Simulation summary

Compound  Symmetry  System  Theory  Result  measured
TmLuF6  P-6  -  DFT (r2SCAN)  volume per atom 12.6 Å3/atom  -
YAcO2Cl2  Pmc21  -  DFT (r2SCAN)  density 5.93 g/cm^3; E_coh 6.09 eV per atom  -
Mo2NF5  P4/mmm  -  DFT (r2SCAN)  density 3.90 g/cm^3; E_coh 4.82 eV per atom  -
Sc2V3Ru  R-3m  -  DFT (PBEsol)  heat of formation -0.10 eV per atom  -
CsAuGa  Cmce  -  DFT (r2SCAN)  heat of formation -0.23 eV per atom  -
SrLaFe2O6  R-3  -  r²SCAN+U  volume per atom 11.8 Å3/atom  -
Si4(NH3)H3NBr8  P1  no spin  r²SCAN+D4  volume per atom 25.4 Å3/atom  -
CoFeF6  P2_1/c  -  r²SCAN linear response  magnon bandwidth from linear-response theory 82 meV; linear-response Curie–Weiss temperature ΘCW -527 K; spin-wave velocity vsw from linear-response theory 25.2 km s⁻¹  -
RbSrCl3  Pm-3m  -  r²SCAN0  computed minimum direct energy gap 7.29 eV; density 2.59 g/cm^3; energy relative to the most stable decomposition products 71 meV per atom  -
Tb2CuGe4O12  P-1  -  DFT (PBE)  density 5.47 g/cm^3; energy relative to the most stable decomposition products 8 meV per atom  -
BeB3O5F  Pc  start: r²SCAN  GW (G0W0 from r²SCAN)  computed energy gap 11.36 eV  -
vanadium(II) oxide (VO)  Cmcm  -  DFT (r2SCAN)  density 5.71 g/cm^3; E_coh 5.98 eV per atom  VO (Fm-3m): cohesive energy = 1195 kJ/mol (heats of formation); VO (cubic, defect NaCl type, Fm-3m): density = 5.76 g/cm³
CsTlF3  I4/m  -  r²SCAN+rVV10  heat of formation -2.48 eV per atom  -
LaB8  R-3m  -  DFT (PBE)  shear modulus G 132 GPa; elastic modulus (E) 327 GPa  -
lithium borofluoride (LiBF4)  I-4  -  DFT (r2SCAN)  net magnetization 0.00 Bohr magnetons per atom  -
CoMnSe2  R3m  -  r²SCAN+rVV10  computed energy gap 1.09 eV  -
Cu2HgSiS4  I-4  -  r²SCAN+rVV10  heat of formation -0.47 eV per atom  -
ScAl3C3  P6_3/mmc  -  DFT (PBE)  density 3.28 g/cm^3; energy relative to the most stable decomposition products -88 meV per atom; E_coh 5.78 eV per atom; density of states at the Fermi level 0.01 per eV per atom  -
α-Eu2GeS4  -  -  DFT (r2SCAN)  max. atomic moment 6.86 μ_B; saturation magnetization 0.95 T; energy change from FM to the most stable non-FM ordering 2 meV per magnetic atom  -
β-potassium bismuth disulfide  -  -  G0W0 with spin-orbit coupling  computed energy gap 1.77 eV  optical gap = 1.55 eV (at room temperature, by diffuse reflectance, on a powder)
AuTe2I  Pmma  -  DFT (r2SCAN)  volume per atom 31.9 Å3/atom  volume = 30.24 Å³/atom (diffraction)
calcite-type iron(III) borate  -  -  DFT (r2SCAN)  maximum altermagnetic splitting ΔE_max 0.39 eV; average altermagnetic spin splitting 0.067 eV; stabilization energy of the best altermagnetic state over the best non-altermagnetic state 53.3 meV per magnetic atom  -
ZrCu2Zn3P4  P2/m  -  DFT (r2SCAN)  shear modulus G 46 GPa; elastic modulus (E) 119 GPa  -
Li3AlSiO5  Cm  -  hybrid DFT (HSE06)  computed minimum direct energy gap 7.56 eV  -